Relaxed structures from a DFT study of interstitial Al in ZrSiO4 (I41/amd)

They can include metastable forms and reference structures, such as a clean host or a free molecule. Learned potentials proposed many of the starting structures, and made any amorphous part.

A periodic cell (AlO64Si16Zr16, charge +3), relaxed in r2SCAN with forces of up to 0.37 eV/Å left:
97
Lattice="6.6226 -6.6226 5.988 6.6226 6.6226 5.988 -6.6226 -6.6226 5.988" pbc="T T T"
Al 1.654 0.167 1.5
O -1.188 -1.715 2.646
O 1.265 -1.349 2.617
Si 0.026 -1.589 3.724
Zr 3.395 1.681 3.784
O 3.326 -2.889 4.196
O 3.366 -0.451 4.159
O 0.116 -2.842 4.747
O -0.023 -0.389 4.813
Zr 0.026 -4.952 5.214
Si 3.323 -1.646 5.266
O -2.106 -4.901 5.576
O 2.08 1.643 5.592
O 2.085 -4.978 5.685
O 4.505 -4.987 5.664
O 4.536 1.685 5.668
O -4.635 -5.184 6.065
O 4.54 -1.653 6.33
O 2.095 -1.639 6.32
Zr 0.004 -1.652 6.74
Si 3.282 1.659 6.703
Zr 6.422 4.806 6.651
Si 3.299 -4.965 6.763
Si -3.167 -4.894 6.75
Zr 6.617 -1.644 6.755
O -0.045 -6.182 7.148
O -0.008 -3.747 7.139
O 6.464 -3.74 7.132
O 6.498 -6.216 7.18
O 6.62 0.429 7.152
O 6.702 2.858 7.161
O -3.19 -6.216 7.799
O 3.352 -6.183 7.834
O -3.157 -3.741 7.849
O 3.316 -3.748 7.842
O 3.289 0.447 7.784
O 3.272 2.878 7.781
Si 0.008 -4.963 8.218
Si 6.477 -4.894 8.23
Zr 3.302 -1.653 8.246
Si 6.648 1.63 8.23
Zr -3.118 -8.438 8.33
Zr 3.295 -8.268 8.257
O -1.15 -8.314 8.683
O 1.25 -8.25 8.657
O -1.234 -1.653 8.652
O 5.381 -1.673 8.687
O 7.826 -1.684 8.653
O 1.214 -1.639 8.663
O 7.946 -5.18 8.913
O -1.199 -4.987 9.316
O 1.224 -4.978 9.295
O 7.85 1.618 9.315
O 5.413 1.676 9.268
O 5.417 -4.904 9.406
Zr 3.359 1.659 9.633
Si 6.613 -1.669 9.74
Si -0.016 -1.646 9.715
Si 0.073 -8.286 9.756
Zr 3.283 -4.952 9.769
Zr 9.917 1.609 9.756
O 3.259 -9.529 10.169
O 3.333 -7.068 10.16
O 9.871 -2.888 10.155
O 3.194 -2.842 10.234
O 3.331 -0.389 10.171
O 9.91 -0.448 10.156
O 0.057 -9.51 10.812
O 0.019 -7.07 10.814
O -0.02 -2.889 10.785
O 6.668 -2.908 10.801
O -0.059 -0.452 10.823
O 6.597 -0.445 10.81
Zr -0.087 -11.565 11.199
Si 3.316 -8.292 11.231
Zr 0.011 -5.011 11.209
Si 9.855 -1.666 11.213
Zr 6.567 -4.964 11.343
Si 3.282 -1.59 11.258
O 2.078 -5.004 11.656
O 4.515 -4.946 11.703
O 2.103 -8.306 12.317
O 4.55 -8.296 12.283
O 4.497 -1.716 12.336
O 11.078 -1.693 12.287
O 8.679 -1.629 12.314
O 2.042 -1.351 12.363
Si 3.281 -4.993 12.742
Zr 6.635 -1.643 12.712
O 6.639 -6.177 13.186
O 6.656 -3.742 13.191
O 3.309 -6.196 13.817
O 3.228 -3.763 13.81
Zr 3.313 -8.267 14.214
Si 6.646 -4.964 14.265
O 5.394 -4.937 15.303
O 7.846 -4.98 15.377

A periodic cell (AlO64Si16Zr16, charge +1), relaxed in r2SCAN with forces of up to 0.31 eV/Å left:
97
Lattice="6.6226 -6.6226 5.988 6.6226 6.6226 5.988 -6.6226 -6.6226 5.988" pbc="T T T"
Al 1.49 0.32 1.645
O -1.203 -1.72 2.649
O 1.261 -1.297 2.662
Si 0.005 -1.596 3.727
Zr 3.395 1.705 3.784
O 3.302 -2.866 4.176
O 3.366 -0.421 4.167
O 0.101 -2.872 4.73
O -0.035 -0.418 4.848
Zr 0.028 -5.079 5.183
Si 3.319 -1.634 5.25
O -2.108 -4.951 5.592
O 2.085 1.648 5.611
O 2.081 -4.979 5.696
O 4.483 -4.961 5.655
O 4.537 1.72 5.668
O -4.639 -5.144 6.071
O 2.098 -1.636 6.306
O 4.54 -1.64 6.305
Zr 6.451 4.882 6.604
Zr 0.01 -1.705 6.716
Zr 6.622 -1.612 6.72
Si 3.289 1.674 6.711
Si 3.309 -4.96 6.77
Si -3.186 -4.9 6.758
O 6.5 -6.349 7.021
O -0.039 -6.191 7.14
O -0.004 -3.775 7.117
O 6.484 -3.744 7.061
O 6.606 0.472 7.102
O 6.727 2.886 7.177
O -3.271 -6.19 7.834
O 3.348 -6.181 7.831
O -3.144 -3.721 7.834
O 3.348 -3.742 7.845
O 3.284 0.457 7.781
O 3.27 2.881 7.796
Zr 3.308 -8.259 8.245
Si 0.029 -4.972 8.211
Zr 3.332 -1.64 8.24
Si 6.651 1.642 8.217
Zr -3.172 -8.384 8.296
O -1.233 -1.721 8.622
O 1.225 -1.702 8.631
O 7.886 -1.44 8.619
O -1.18 -8.302 8.692
O 1.254 -8.26 8.677
Si 6.63 -4.017 8.658
O 5.355 -1.525 8.663
O 7.955 -5.065 8.972
O -1.189 -4.988 9.302
O 1.249 -4.979 9.28
O 7.855 1.597 9.306
O 5.412 1.651 9.259
O 5.46 -4.896 9.438
Zr 3.347 1.654 9.649
Si 6.651 -1.916 9.671
Si -0.01 -1.694 9.671
Si 0.054 -8.305 9.754
Zr 3.364 -4.95 9.759
Zr 9.927 1.628 9.767
O 9.8 -2.865 10.144
O 3.28 -9.535 10.174
O 3.35 -7.065 10.151
O 3.249 -2.839 10.24
O 3.287 -0.387 10.172
O 9.961 -0.429 10.168
O -0.065 -0.477 10.722
O 0.041 -9.519 10.808
O 0.014 -7.066 10.798
O -0.001 -2.912 10.761
O 6.628 -0.55 10.769
O 6.617 -2.887 11.068
Si 3.325 -8.288 11.217
Zr 0.035 -4.993 11.203
Si 9.852 -1.648 11.215
Zr -0.09 -11.63 11.296
Si 3.275 -1.582 11.269
Zr 6.56 -5.001 11.423
O 2.095 -4.998 11.645
O 4.518 -4.95 11.731
O 2.106 -8.287 12.288
O 4.55 -8.284 12.272
O 11.081 -1.741 12.268
O 8.698 -1.595 12.337
O 4.484 -1.657 12.358
O 2.052 -1.393 12.378
Zr 6.628 -1.656 12.736
Si 3.274 -4.969 12.751
O 6.639 -6.218 13.236
O 6.668 -3.78 13.278
O 3.335 -6.168 13.822
O 3.221 -3.738 13.809
Zr 3.297 -8.232 14.199
Si 6.65 -5.005 14.329
O 5.385 -4.967 15.336
O 7.861 -5.014 15.418

A periodic cell (AlO64Si16Zr16, charge -1), relaxed in r2SCAN with forces of up to 0.49 eV/Å left:
97
Lattice="6.6226 -6.6226 5.988 6.6226 6.6226 5.988 -6.6226 -6.6226 5.988" pbc="T T T"
Al 1.8 0.098 1.748
O -1.281 -1.676 2.647
O 1.111 -1.658 2.589
Zr 3.221 1.486 3.46
Si -0.061 -1.649 3.724
O 3.35 -2.913 4.237
O 3.591 -0.474 4.259
O 0.003 -2.849 4.802
O -0.024 -0.402 4.752
Zr -0.039 -4.946 5.234
Si 3.373 -1.681 5.292
O -4.508 -4.902 5.558
O 2.094 -4.937 5.65
O -2.106 -4.849 5.555
O 2.073 1.575 5.629
O 4.549 -4.993 5.699
O 4.591 1.684 5.768
O 2.099 -1.626 6.301
O 4.555 -1.719 6.397
Si 3.294 -4.954 6.741
Zr -0.003 -1.637 6.729
Si 3.286 1.642 6.699
Zr 6.475 4.835 6.701
Si -3.274 -4.973 6.759
Zr 6.641 -1.633 6.752
O 0.102 -6.155 7.131
O 6.54 -3.732 7.11
O 6.654 2.854 7.147
O -0.03 -3.723 7.164
O 6.628 0.415 7.182
O 6.673 -6.183 7.292
O -2.508 -6.267 7.586
O -3.076 -3.643 7.715
O 3.293 -6.183 7.797
O 3.259 -3.732 7.82
O 3.291 0.433 7.804
O 3.237 2.877 7.777
Zr 3.276 -8.272 8.213
Si -0.036 -4.959 8.226
Si 6.625 1.64 8.231
Zr -3.122 -8.269 8.344
Si 6.473 -4.826 8.272
Zr 3.3 -1.633 8.266
O -1.076 -8.313 8.651
O 1.281 -8.241 8.668
O 5.382 -1.693 8.699
O 7.815 -1.66 8.653
O -1.214 -1.612 8.668
O 1.211 -1.596 8.66
O 1.195 -4.96 9.294
O -1.203 -4.942 9.35
O 5.257 -4.893 9.299
O 7.823 1.647 9.318
O 5.392 1.692 9.262
O 7.648 -4.775 9.375
Si 0.087 -8.264 9.747
Si -0.002 -1.615 9.733
Si 6.612 -1.646 9.746
Zr 9.904 1.646 9.729
Zr 3.308 1.699 9.708
Zr 3.221 -4.94 9.77
O 3.312 -9.449 10.121
O 9.86 -2.906 10.107
O 3.287 -7.021 10.157
O 3.129 -2.83 10.224
O 3.369 -0.406 10.17
O 9.916 -0.443 10.164
O 0.05 -9.488 10.799
O 0.041 -7.064 10.829
O 0.029 -2.847 10.804
O 6.618 -2.841 10.837
O -0.033 -0.423 10.846
O 6.592 -0.409 10.795
Zr 0.008 -11.544 11.166
Si 3.321 -8.249 11.217
Zr -0.067 -4.984 11.201
Si 9.869 -1.706 11.179
Zr 6.597 -4.929 11.256
Si 3.3 -1.595 11.27
O 2.044 -4.982 11.668
O 4.491 -4.933 11.673
O 2.105 -8.292 12.296
O 4.563 -8.2 12.255
O 4.537 -1.836 12.271
O 8.68 -1.661 12.28
O 11.102 -1.698 12.26
O 2.083 -1.298 12.381
Si 3.269 -4.962 12.743
Zr 6.605 -1.628 12.72
O 6.58 -6.181 13.139
O 6.644 -3.74 13.149
O 3.295 -6.192 13.802
O 3.213 -3.759 13.821
Zr 3.323 -8.304 14.218
Si 6.6 -4.963 14.206
O 7.813 -4.989 15.273
O 5.387 -4.941 15.29

A periodic cell (AlO64Si16Zr16, charge -1, atomic moments summing to 1.5 μB), relaxed in r2SCAN with forces of up to 0.19 eV/Å left:
97
Lattice="6.6226 -6.6226 5.988 6.6226 6.6226 5.988 -6.6226 -6.6226 5.988" pbc="T T T"
Al 1.599 0.069 1.495
O 1.109 -1.534 2.55
O -1.305 -1.726 2.673
Si -0.057 -1.604 3.701
Zr 3.261 1.678 3.787
O 3.281 -2.927 4.227
O 3.291 -0.473 4.184
O 0.047 -2.84 4.755
O 0.004 -0.399 4.787
Zr 0.024 -4.943 5.217
Si 3.3 -1.674 5.256
O 4.501 -4.971 5.646
O -2.078 -4.848 5.596
O 2.078 -4.975 5.689
O 2.09 1.577 5.747
O 4.547 1.636 5.688
O -4.548 -5.18 5.819
O 2.091 -1.667 6.335
O 4.524 -1.692 6.323
Zr 6.391 4.818 6.588
Si 3.311 -4.984 6.744
Si -3.209 -4.884 6.722
Zr -0.014 -1.648 6.693
Zr 6.61 -1.736 6.774
Si 3.333 1.617 6.757
O 6.454 -6.406 6.92
O -0.032 -6.172 7.135
O 0.003 -3.746 7.143
O 6.63 2.807 7.131
O 6.614 -3.816 7.165
O 6.611 0.37 7.17
O -3.176 -6.173 7.724
O 3.322 -6.216 7.797
O 3.338 -3.772 7.825
O -3.291 -3.709 7.798
O 3.347 0.404 7.834
O 3.301 2.846 7.822
Zr 3.257 -8.298 8.24
Si 0.009 -4.968 8.227
Zr 3.296 -1.684 8.245
Si 6.616 1.6 8.216
Zr -3.227 -8.383 8.323
Si 6.924 -4.878 8.41
O -1.246 -1.717 8.579
O 1.21 -1.703 8.627
O -1.147 -8.294 8.686
O 1.24 -8.287 8.677
O 5.366 -1.697 8.67
O 7.797 -1.661 8.713
O -1.195 -5.003 9.307
O 1.246 -5.002 9.277
O 5.503 -5.02 9.304
O 7.824 1.635 9.296
O 5.395 1.656 9.277
Si -0.039 -1.723 9.648
Zr 3.379 -4.995 9.72
O 7.795 -4.247 9.668
Zr 3.316 1.637 9.705
Zr 9.912 1.64 9.717
Si 0.042 -8.329 9.762
Si 6.558 -1.645 9.771
O 9.958 -2.835 10.142
O 3.213 -9.534 10.178
O 3.291 -7.087 10.15
O 3.209 -2.882 10.212
O 3.342 -0.44 10.153
O 9.88 -0.418 10.162
O -0.039 -2.936 10.739
O -0.104 -0.497 10.67
O 0.033 -9.552 10.823
O 0.026 -7.12 10.834
O 6.574 -0.38 10.787
O 6.364 -2.76 10.939
Zr -0.077 -11.663 11.235
Si 3.279 -8.299 11.229
Zr 0 -5.056 11.19
Si 3.258 -1.632 11.244
Si 9.816 -1.649 11.206
Zr 6.626 -4.881 11.272
O 2.082 -5.033 11.628
O 4.514 -4.985 11.646
O 2.081 -8.301 12.328
O 4.528 -8.301 12.251
O 4.441 -1.685 12.341
O 8.61 -1.666 12.278
O 11.013 -1.706 12.295
O 1.983 -1.407 12.276
Si 3.287 -5.023 12.708
Zr 6.548 -1.63 12.755
O 6.608 -6.208 13.178
O 6.635 -3.754 13.196
O 3.313 -6.241 13.776
O 3.244 -3.829 13.783
Zr 3.28 -8.281 14.237
Si 6.624 -4.991 14.247
O 5.385 -4.966 15.292
O 7.837 -5.013 15.331

A periodic cell (AlO64Si16Zr16, charge -3), relaxed in r2SCAN with forces of up to 0.22 eV/Å left:
97
Lattice="6.6226 -6.6226 5.988 6.6226 6.6226 5.988 -6.6226 -6.6226 5.988" pbc="T T T"
Al 1.686 0.295 1.591
O -1.199 -1.643 2.649
O 1.192 -2.095 2.777
Zr 3.21 1.553 3.52
Si -0.016 -1.721 3.757
O 3.38 -2.913 4.232
O 3.382 -0.465 4.19
O 0.032 -0.422 4.743
O -0.107 -2.869 4.902
Zr -0.041 -4.959 5.249
Si 3.335 -1.669 5.254
O -2.114 -4.954 5.568
O 2.09 -4.957 5.662
O 4.557 -4.985 5.678
O 2.049 1.607 5.667
O 4.552 1.609 5.729
O 2.083 -1.654 6.298
O 4.537 -1.63 6.347
Si 3.318 -4.955 6.721
Si -3.407 -4.933 6.654
Zr -0.011 -1.648 6.744
Zr 6.637 -1.615 6.709
Si 3.283 1.637 6.707
Zr 6.715 4.912 6.753
O 6.524 -3.658 7.148
O 6.619 2.822 7.124
O 0.056 -6.165 7.158
O -0.051 -3.735 7.184
O 6.658 0.415 7.181
O 6.421 -6.089 7.403
O -2.685 -6.186 7.692
O -3.186 -3.676 7.738
O 3.293 -6.159 7.812
O 3.284 -3.719 7.768
O 3.284 0.431 7.81
O 3.278 2.88 7.768
Zr -3.322 -8.258 8.231
Zr 3.357 -8.25 8.195
Si -0.056 -4.962 8.245
Zr 3.309 -1.634 8.239
Si 6.654 1.65 8.233
Si 6.449 -4.737 8.334
O -1.16 -8.287 8.638
O 1.268 -8.274 8.677
O 7.828 -1.665 8.661
O -1.216 -1.603 8.668
O 1.211 -1.647 8.663
O 5.401 -1.611 8.68
O 1.19 -4.946 9.292
O 7.847 1.638 9.326
O 5.421 1.674 9.275
O -1.219 -4.931 9.362
O 5.253 -4.809 9.388
O 7.625 -4.599 9.442
Si 0.029 -8.281 9.723
Zr 3.226 -4.947 9.748
Si -0.005 -1.635 9.745
Si 6.62 -1.626 9.749
Zr 3.329 1.735 9.697
Zr 9.954 1.652 9.748
O 3.498 -9.377 10.042
O 3.378 -2.864 10.055
O 9.91 -2.89 10.133
O 3.304 -7 10.159
O 3.238 -0.43 10.21
O 9.93 -0.446 10.16
O -0.015 -9.492 10.791
O 0.013 -7.055 10.794
O -0.033 -2.875 10.778
O 0.027 -0.432 10.838
O 6.64 -0.394 10.798
O 6.568 -2.799 10.873
Si 3.343 -8.245 11.199
Zr -0.07 -4.947 11.22
Si 3.326 -1.721 11.212
Si 9.933 -1.685 11.213
Zr 0.126 -11.59 11.26
Zr 6.582 -4.921 11.266
O 2.212 -10.994 11.367
O 2.059 -4.986 11.661
O 4.492 -4.95 11.692
O 2.15 -2.148 12.209
O 2.102 -8.274 12.253
O 4.543 -8.203 12.29
O 4.564 -1.696 12.255
O 8.708 -1.658 12.286
O 11.151 -1.645 12.287
Zr 6.609 -1.631 12.742
Si 3.27 -4.974 12.752
O 6.59 -6.196 13.141
O 6.623 -3.751 13.177
O 3.268 -6.218 13.797
O 3.336 -3.808 13.869
Zr 3.312 -8.308 14.225
Si 6.609 -4.99 14.228
O 5.418 -5.014 15.317
O 7.845 -5.023 15.263

A periodic cell (AlO64Si16Zr16, charge -2, atomic moments summing to 0.7 μB), relaxed in r2SCAN with forces of up to 0.14 eV/Å left:
97
Lattice="6.6226 -6.6226 5.988 6.6226 6.6226 5.988 -6.6226 -6.6226 5.988" pbc="T T T"
Al 1.613 0.385 1.882
O -1.168 -1.593 2.664
O 1.221 -2.216 2.826
Zr 3.388 1.619 3.654
Si 0.013 -1.765 3.772
O 3.419 -2.918 4.222
O 3.368 -0.471 4.226
O 0.078 -0.459 4.754
O -0.164 -2.896 4.92
Zr -0.086 -4.986 5.266
Si 3.341 -1.689 5.264
O -4.512 -4.56 5.404
O -2.168 -4.996 5.609
O 4.51 -4.967 5.649
O 2.05 1.639 5.628
O 2.052 -4.945 5.665
O 4.527 1.62 5.687
O 2.088 -1.706 6.305
O 4.537 -1.626 6.358
Si -3.446 -5.025 6.727
Si 3.284 -4.953 6.716
Zr 6.639 -1.574 6.706
Si 3.27 1.649 6.703
Zr -0.004 -1.668 6.753
Zr 6.694 4.926 6.799
O 6.471 -3.601 7.119
O 6.571 2.843 7.137
O 0.051 -6.18 7.168
O 6.421 -6.02 7.221
O -0.045 -3.745 7.19
O 6.63 0.446 7.169
O -2.641 -6.196 7.825
O 3.301 -6.163 7.803
O -3.216 -3.708 7.767
O 3.296 -3.729 7.782
O 3.257 0.434 7.784
O 3.29 2.885 7.764
Zr 3.355 -8.252 8.202
Si -0.019 -4.969 8.242
Si 6.343 -4.727 8.227
Zr 3.317 -1.637 8.241
Si 6.619 1.662 8.245
Zr -3.308 -8.246 8.27
O -1.148 -8.299 8.618
O 7.841 -1.641 8.633
O 1.279 -8.266 8.667
O -1.199 -1.596 8.696
O 1.222 -1.636 8.656
O 5.401 -1.611 8.688
O 7.653 -4.909 9.204
O 1.221 -4.957 9.291
O 7.815 1.612 9.329
O 5.392 1.667 9.294
O -1.146 -4.873 9.393
O 5.255 -4.816 9.37
Si 0.034 -8.246 9.703
Si 6.641 -1.643 9.728
Zr 3.291 1.708 9.713
Zr 9.902 1.659 9.732
Zr 3.224 -4.951 9.751
Si 0.029 -1.607 9.762
O 3.459 -9.411 10.071
O 3.328 -2.867 10.105
O 9.929 -2.862 10.147
O 3.319 -7.013 10.163
O 3.27 -0.431 10.177
O 9.934 -0.426 10.162
O -0.027 -9.454 10.773
O 0.021 -7.026 10.78
O 6.669 -2.882 10.776
O 0.039 -2.843 10.807
O 0.091 -0.389 10.842
O 6.639 -0.439 10.811
Zr 0.01 -11.522 11.157
Si 3.346 -8.256 11.209
Zr 6.593 -4.97 11.22
Zr -0.028 -4.923 11.24
Si 3.35 -1.683 11.218
Si 9.949 -1.653 11.223
O 4.512 -4.977 11.681
O 2.075 -4.95 11.668
O 2.098 -8.294 12.247
O 4.604 -1.718 12.231
O 4.541 -8.213 12.308
O 2.157 -1.859 12.278
O 8.726 -1.651 12.293
O 11.169 -1.628 12.296
Zr 6.631 -1.651 12.724
Si 3.294 -4.978 12.75
O 6.584 -6.194 13.109
O 6.61 -3.758 13.116
O 3.272 -6.218 13.792
O 3.325 -3.791 13.84
Zr 3.321 -8.316 14.229
Si 6.588 -4.976 14.181
O 7.815 -4.977 15.219
O 5.399 -4.987 15.283

A periodic cell (AlO64Si16Zr16, atomic moments summing to 0.8 μB), relaxed in r2SCAN with forces of up to 0.24 eV/Å left:
97
Lattice="6.6226 -6.6226 5.988 6.6226 6.6226 5.988 -6.6226 -6.6226 5.988" pbc="T T T"
Al 1.507 0.304 1.643
O -1.22 -1.72 2.655
O 1.225 -1.296 2.66
Si -0.009 -1.595 3.729
Zr 3.386 1.696 3.779
O 3.3 -2.887 4.203
O 3.358 -0.429 4.187
O 0.094 -2.872 4.731
O -0.049 -0.422 4.854
Zr 0.031 -5.078 5.181
Si 3.318 -1.645 5.255
O -2.103 -4.94 5.586
O 2.088 1.65 5.613
O 2.08 -4.983 5.703
O 4.489 -4.965 5.659
O 4.544 1.719 5.673
O -4.634 -5.138 6.061
O 2.099 -1.641 6.318
O 4.541 -1.646 6.312
Zr 6.459 4.886 6.611
Zr 0.01 -1.702 6.716
Zr 6.622 -1.615 6.723
Si 3.292 1.673 6.708
Si 3.312 -4.961 6.768
Si -3.184 -4.885 6.753
O 6.512 -6.347 7.014
O -0.033 -6.187 7.134
O -0.005 -3.772 7.119
O 6.487 -3.741 7.067
O 6.603 0.469 7.103
O 6.721 2.885 7.176
O -3.258 -6.162 7.822
O 3.352 -6.182 7.83
O -3.148 -3.699 7.82
O 3.35 -3.741 7.841
O 3.287 0.456 7.779
O 3.271 2.881 7.793
Zr 3.307 -8.261 8.241
Si 0.029 -4.973 8.21
Zr 3.335 -1.641 8.242
Si 6.652 1.64 8.215
Zr -3.198 -8.355 8.304
O -1.23 -1.72 8.623
O 1.227 -1.706 8.634
O 7.88 -1.434 8.617
O -1.155 -8.295 8.691
O 1.267 -8.259 8.683
Si 6.639 -4.02 8.664
O 5.356 -1.529 8.67
O 7.954 -5.074 8.951
O -1.18 -4.989 9.303
O 1.253 -4.98 9.275
O 5.414 1.649 9.256
O 7.849 1.595 9.305
O 5.457 -4.893 9.43
Si 6.653 -1.914 9.677
Si -0.008 -1.694 9.672
Zr 3.348 1.654 9.651
Si 0.061 -8.305 9.753
Zr 3.366 -4.949 9.759
Zr 9.93 1.647 9.756
O 9.798 -2.856 10.144
O 3.28 -9.534 10.176
O 3.346 -7.066 10.155
O 3.244 -2.84 10.231
O 3.284 -0.39 10.165
O 9.954 -0.425 10.17
O -0.066 -0.477 10.719
O 0.054 -9.519 10.811
O 0.028 -7.073 10.808
O -0.001 -2.911 10.761
O 6.631 -0.544 10.766
O 6.614 -2.878 11.074
Si 3.324 -8.288 11.22
Zr 0.03 -4.995 11.2
Si 9.846 -1.644 11.216
Zr -0.085 -11.629 11.299
Si 3.271 -1.585 11.265
Zr 6.555 -4.997 11.423
O 2.091 -5.003 11.646
O 4.506 -4.95 11.72
O 2.106 -8.29 12.289
O 4.551 -8.283 12.272
O 4.486 -1.655 12.338
O 11.082 -1.737 12.264
O 8.693 -1.593 12.339
O 2.033 -1.399 12.349
Zr 6.609 -1.657 12.748
Si 3.272 -4.971 12.752
O 6.649 -6.229 13.247
O 6.671 -3.784 13.282
O 3.333 -6.18 13.813
O 3.236 -3.757 13.814
Zr 3.295 -8.231 14.208
Si 6.652 -5.01 14.33
O 5.394 -4.977 15.343
O 7.862 -5.015 15.419

A periodic cell (AlO64Si16Zr16, charge +2, atomic moments summing to 0.8 μB), relaxed in r2SCAN with forces of up to 0.26 eV/Å left:
97
Lattice="6.6226 -6.6226 5.988 6.6226 6.6226 5.988 -6.6226 -6.6226 5.988" pbc="T T T"
Al 1.653 0.125 1.502
O 1.235 -1.385 2.622
O -1.22 -1.713 2.674
Si 0.008 -1.599 3.728
Zr 3.393 1.679 3.78
O 3.325 -2.899 4.217
O 3.352 -0.441 4.172
O 0.1 -2.847 4.76
O -0.024 -0.395 4.817
Zr 0.027 -4.958 5.214
Si 3.32 -1.648 5.264
O -2.113 -4.889 5.574
O 2.077 1.645 5.597
O 2.081 -4.979 5.69
O 4.506 -4.98 5.662
O 4.532 1.676 5.666
O -4.641 -5.192 6.061
O 2.093 -1.638 6.322
O 4.537 -1.646 6.332
Si -3.178 -4.883 6.749
Zr 0.005 -1.652 6.741
Zr 6.622 -1.639 6.748
Si 3.282 1.659 6.702
Zr 6.454 4.83 6.661
Si 3.301 -4.963 6.759
O -0.045 -6.172 7.144
O -0.014 -3.744 7.145
O 6.481 -3.721 7.142
O 6.484 -6.181 7.183
O 6.624 0.412 7.162
O 6.686 2.826 7.156
O -3.179 -6.181 7.798
O 3.351 -6.173 7.838
O -3.173 -3.722 7.84
O 3.32 -3.745 7.836
O 3.288 0.445 7.782
O 3.271 2.872 7.783
Zr 3.305 -8.265 8.237
Si 0.006 -4.962 8.223
Si 6.485 -4.883 8.232
Zr 3.301 -1.656 8.245
Si 6.646 1.621 8.231
Zr -3.148 -8.416 8.317
O -1.125 -8.3 8.679
O 1.269 -8.247 8.666
O 5.379 -1.672 8.69
O 7.824 -1.683 8.654
O -1.231 -1.646 8.65
O 1.214 -1.638 8.66
O 7.948 -5.193 8.921
O -1.2 -4.982 9.318
O 1.226 -4.979 9.292
O 7.845 1.611 9.322
O 5.411 1.662 9.273
O 5.422 -4.891 9.408
Zr 3.358 1.66 9.634
Si 6.614 -1.669 9.742
Si -0.013 -1.647 9.719
Zr 9.916 1.629 9.745
Si 0.078 -8.281 9.754
Zr 3.282 -4.955 9.768
O 3.258 -9.533 10.172
O 3.333 -7.065 10.162
O 9.864 -2.886 10.156
O 3.206 -2.846 10.222
O 3.332 -0.393 10.166
O 9.901 -0.444 10.152
O 0.064 -9.509 10.812
O 0.028 -7.066 10.819
O -0.019 -2.9 10.763
O 6.672 -2.911 10.797
O -0.043 -0.439 10.81
O 6.597 -0.443 10.808
Zr -0.086 -11.567 11.203
Si 3.316 -8.291 11.228
Zr 0.014 -4.991 11.223
Si 9.851 -1.659 11.216
Zr 6.568 -4.964 11.338
Si 3.3 -1.599 11.254
O 2.085 -5.01 11.648
O 4.518 -4.96 11.697
O 2.106 -8.307 12.316
O 4.551 -8.296 12.279
O 4.528 -1.712 12.307
O 11.054 -1.679 12.292
O 8.659 -1.626 12.304
O 2.073 -1.386 12.359
Si 3.284 -5.001 12.74
Zr 6.625 -1.643 12.731
O 6.642 -6.178 13.187
O 6.659 -3.749 13.188
O 3.305 -6.211 13.807
O 3.244 -3.796 13.815
Zr 3.309 -8.259 14.223
Si 6.646 -4.965 14.267
O 5.398 -4.946 15.305
O 7.852 -4.977 15.372

A periodic cell (AlO64Si16Zr16, charge +1), relaxed in r2SCAN with forces of up to 0.26 eV/Å left:
97
Lattice="6.6226 -6.6226 5.988 6.6226 6.6226 5.988 -6.6226 -6.6226 5.988" pbc="T T T"
O -1.203 -1.661 2.64
O 1.224 -1.663 2.691
Si -0.007 -1.641 3.729
Zr 3.322 1.713 3.715
O 3.307 -2.842 4.232
O 3.318 -0.403 4.187
O -0.019 -2.854 4.812
O 0.023 -0.439 4.796
Zr 0.137 -4.841 5.206
Si 3.314 -1.614 5.28
O 2.121 -4.984 5.649
O -4.507 -4.924 5.604
O 2.08 1.71 5.606
O 4.538 1.707 5.609
O -2.069 -5.217 5.703
O 4.562 -4.958 5.651
O 2.078 -1.63 6.319
O 4.539 -1.62 6.331
Si 3.352 -4.95 6.717
Si -3.367 -4.947 6.739
Zr 6.626 -1.66 6.704
Zr 0.008 -1.634 6.75
Si 3.307 1.692 6.653
Zr 6.659 4.953 6.716
O -0.002 -6.232 7.086
O 6.654 -6.196 7.136
O 0.007 -3.774 7.12
O 6.663 -3.749 7.13
O 6.668 2.856 7.147
O 6.555 0.413 7.175
O -3.273 -3.704 7.746
O 3.292 0.481 7.715
O 3.288 2.917 7.733
O -3.35 -6.182 7.79
O 3.34 -6.191 7.766
O 3.312 -3.741 7.774
Zr 3.363 -8.259 8.203
Si -0.003 -5.013 8.183
Si 6.641 -4.968 8.197
Zr 3.303 -1.624 8.244
Si 6.611 1.645 8.225
Zr -3.338 -8.248 8.357
O -1.198 -8.279 8.625
O 5.416 -1.757 8.643
O 1.223 -1.64 8.633
O 1.243 -8.333 8.653
O -1.204 -1.66 8.651
O 7.869 -1.602 8.659
O -1.221 -5 9.248
O 1.227 -5.027 9.234
O 5.414 -4.963 9.256
O 7.856 -4.959 9.267
O 7.83 1.633 9.315
O 5.397 1.703 9.317
Zr 3.225 1.734 9.568
Si 0.002 -8.305 9.721
Zr 3.314 -5.029 9.672
Si 0.026 -1.67 9.722
Si 6.643 -1.728 9.681
Zr 9.972 1.666 9.7
O 3.262 -2.869 10.025
O 3.411 -0.301 9.993
O 3.325 -7.101 10.071
O 9.942 -2.847 10.107
O 9.959 -0.416 10.119
O 3.38 -9.51 10.156
O 6.365 -0.443 10.736
O -0.007 -9.523 10.78
O -0.026 -7.087 10.78
O 0.065 -2.901 10.779
O 6.691 -2.869 10.817
O 0.027 -0.455 10.797
Zr 0.008 -11.61 11.208
Si 3.326 -8.264 11.203
Zr 0.025 -5.006 11.19
Zr 6.599 -5.01 11.183
Si 9.969 -1.64 11.181
Al 4.624 -0.303 11.171
O 2.037 -5.22 11.598
O 4.578 -5.153 11.594
Si 3.203 -2.698 11.636
O 4.544 -1.694 12.22
O 8.729 -1.602 12.247
O 2.098 -8.262 12.261
O 4.547 -8.241 12.273
O 11.174 -1.661 12.265
O 2.115 -1.693 12.353
Si 3.303 -4.758 12.623
Zr 6.74 -1.762 12.788
O 6.652 -6.204 13.125
O 6.557 -3.778 13.139
O 3.311 -6.075 13.737
O 3.378 -3.734 13.996
Zr 3.34 -8.151 14.161
Si 6.589 -5.007 14.199
O 7.824 -4.947 15.242
O 5.419 -5.029 15.305
